First-principles data

At the GGA-PBEsol level, Sc3In3Ga2N8 (space group No. 10) shows a static permittivity of 72.
At the r²SCAN level, TiPt2Ni (space group I4/mmm) shows a resistivity from phonons at 300 K (in the basal plane) of 19.41 μΩ cm, a resistivity from phonons at 300 K (along c) of 11.62 μΩ cm, an electron-phonon coupling constant λ of 0.209 and an electrons' mean free path at 300 K of 9.403 nm.
According to r²SCAN, Ni6Zn2C (space group No. 225) has an energy of formation of -0.2 eV/atom.
At the HSE06 level, ceria (CeO2) (+2% biaxial strain in the (001) plane, other dimensions held) shows a computed band gap of 3.3 eV. Experiment gives unstrained CeO2 (Fm-3m) a band gap of 3.2 eV (approximate value).
According to SCAN, CaSiN2 (space group No. 122) has a computed smallest direct gap of 4.676 eV. Measurements on CaSiN2 (Pbca) find an optical gap of 4.5 eV (at an unstated temperature, by diffuse reflectance).
According to HSE06, ordered Hf0.5Zr0.5S2 (space group No. 15) has a computed band gap of 1.7 eV.
According to r²SCAN+rVV10, Sc2AgGa (space group No. 225) has an energy of formation of -0.5 eV/atom.
According to GGA-PBEsol, Ca2AlGaO5 (space group Cm) has a static permittivity of 12.